Calculated properties

PBEsol+D3(BJ) run on Na4 S4 Sn1 (space group P4̄2₁c, no. 114), +2% strain applied along the [110] axis finished: electron effective mass m* = 0.31 m_e
PBE run on Cl1 Mg2 P1 (space group R3m, no. 160), (0001) plane strained biaxially by -2.4% finished: unit-cell edge length a = 4.149 Å, lattice parameter c = 20.48 Å, mass per unit volume = 1.877 g/cm^3, average nearest-neighbor distance ⟨dNN⟩ = 2.450 Å, shortest P nearest-neighbour distance = 2.375 Å, longest P bond length in the first coordination shell = 2.419 Å
MEAM (force field) run on Co1 Fe6 Mn1 (space group P4/mmm, no. 123), (001) plane strained biaxially by -1% finished: strain energy per atom = 1.363 meV/atom, mean biaxial stress (tension positive) = -1.821 GPa
PBE+D3(BJ) run on Br3 Cl1 Mg2, sheet finished: electron affinity = 2.39 eV
PET-OMAD-S (machine-learned potential) run on Na2 Pd3 Se4 (space group Fddd, no. 70) finished: minimum optical phonon frequency ω_min at the Γ point (imaginary modes negative) = 23.47 1/cm
PBEsol run on Zn5Se2Te3 (space group R3m), -1.2% biaxial strain in the (0001) plane finished: unit-cell edge length a = 4.127 Å, lattice parameter c = 51.42 Å, mass per unit volume = 5.698 g/cm^3, average nearest-neighbor distance ⟨dNN⟩ = 2.515 Å, shortest Te nearest-neighbour distance = 2.576 Å, longest Te bond length in the first coordination shell = 2.625 Å
EAM (force field) run on purple plague (AuAl₂), -0.5% strain applied along the [111] axis finished: strain energy per atom = -0.216 meV/atom, applied uniaxial stress (σ > 0 for tension) = 0.705 GPa
HSEsol run on Ba2GeO4 (space group Pnma), at 6 GPa finished: calculated band-gap energy = 6.16 eV
r2SCAN run on InGa3N4 (space group P3m1) finished: calculated band-gap energy = 1.04 eV [experiment: InGa3N4 (alloy, P63mc): band gap = 2.55 eV (film, 105 nm, 295 K, optical transmission)]
PET-MAD-S 1.6 (machine-learned potential) run on wurtzite MgS finished: minimum optical phonon frequency ω_min at the Γ point (imaginary modes negative) = 88.82 1/cm
PBE run on Pb2 S1 Se1 (space group R3m, no. 160) (remark: without LO-TO splitting) finished: top zone-centre optical mode = 173 1/cm
r²SCAN+rVV10 run on Cd3 Ni3 Te4 (space group Pm, no. 6) (remark: doubtful: it includes the strain energy of another functional's geometry) finished: formation enthalpy = -0.15 eV atom⁻¹
PET-MAD-S 1.6 (machine-learned potential) run on As1 Ca1 Cd1 I1 (space group Pmm2, no. 25) finished: formation enthalpy = -0.91 eV atom⁻¹
PBE run on cubic perovskite BaFeO₃ finished: density of states within about 0.2 eV of the Fermi energy = 0.222 states/eV per atom, DOS spin polarization near EF = -4.50 %, maximum local spin moment = 3.017 μB
PET-OMAD-S (machine-learned potential) run on Cd2Zn3S4Se (space group R3m) finished: VRH shear modulus G = 24.25 GPa, VRH-averaged elastic modulus E = 64.71 GPa, c11 = 96.67 GPa, c12 = 49.94 GPa, c13 = 42.74 GPa, c33 = 124.0 GPa
r2SCAN run on Ag1 La1 O2 (space group R3̄m, no. 166), +2% strain applied along the [0001] axis finished: strain energy per atom = 3.436 meV/atom, applied uniaxial stress (σ > 0 for tension) = 2.956 GPa